Calculated properties

orthorhombic zinc titanium nitride (ZnTi6N4) (No. 63) | r²SCAN | ΔHf -1.53 eV atom⁻¹
hexagonal zirconium aluminum carbide (Zr4Al5C7) (No. 194) | r2SCAN+rVV10 | magnetization M 0.00 μ_B/atom
monoclinic barium aluminum tin telluride (Ba2Al6SnTe12) (No. 5) | r²SCAN | mass density 4.71 g cm⁻³ | E_compound − E_competing phases 18 meV per atom | E_coh per atom 3.54 eV atom⁻¹
orthorhombic zirconium tin oxide (ZrSnO4) (No. 65), (110)-oriented surface | r²SCAN | surface energy γ 1.37 J/m²
Sr2Mg4InGa3N8 (P2/m) | r²SCAN | bulk modulus K 124 GPa
triclinic Ga2OCl4 (No. 2) | r2SCAN+rVV10 | magnetization M 0.00 μ_B/atom
rhombohedral K2Cd2W2Te4I3Cl3 (No. 146) | HSE | theoretical minimum vertical gap between the valence and conduction bands 1.28 eV
rhombohedral YSbO3 (No. 148) | vdW-DF-cx | ΔHf -2.45 eV atom⁻¹
orthorhombic TiGeO4 (No. 65) | r2SCAN+rVV10 | ΔHf -2.63 eV atom⁻¹
orthorhombic lithium vanadium oxide (LiVO3) (No. 60) | r²SCAN | magnetization M 0.00 μ_B/atom
monoclinic Cd2Ni2SnSbO8 (No. 10) | r²SCAN | largest local moment 1.64 Bohr magnetons | Js 0.00 T | magnitude of the spin polarization at the Fermi level 0.00 % | energetic preference for ferromagnetism over the lowest-lying alternative ordering -5 meV per magnetic atom
monoclinic Cs4TlPb2BiO6 (No. 4), temperature: 300 | r²SCAN | r2SCAN Boltzmann-transport lattice thermal conductivity κl along the best-conducting direction at room temperature 0.66 W m-1 K-1 | κL (avg., isotopically pure, 300 K, r2SCAN-BTE) 0.59 W m-1 K-1 | relative weight of four-phonon processes in the scattering of heat-conducting phonons at room temperature (r2SCAN Boltzmann transport) 16.3 % | phonon mean free path at which the normalized cumulative κL reaches 0.5 (BTE with r2SCAN, T = 300 K) 20.0 nm | lattice contribution to the thermal conductivity along a at room temperature (Boltzmann transport, r2SCAN functional) 0.59 W m-1 K-1 | r2SCAN lattice thermal conductivity κL in the b direction at room temperature from the phonon Boltzmann equation 0.66 W m-1 K-1
xenotime YPO4 (I41/amd) | HSE | theoretical Eg 7.87 eV; vs expt.: optical gap = 8.55 eV (powder, 7 K, exciton peak in VUV luminescence excitation spectrum)
triclinic SrGeO3 (No. 2) | r²SCAN | ΔHf -2.52 eV atom⁻¹
LaY3Rh3PtSbTe3 (R3m), (01-12) surface | r2SCAN+rVV10 (remark: may be polar) | surface energy γ 1.15 J/m²
rhombohedral CoO(OH) (No. 160) | r²SCAN | cell volume per atom 7.7 A^3/atom; vs expt.: CoO(OH) (P63/mmc): volume = 7.77 Å³/atom (diffraction)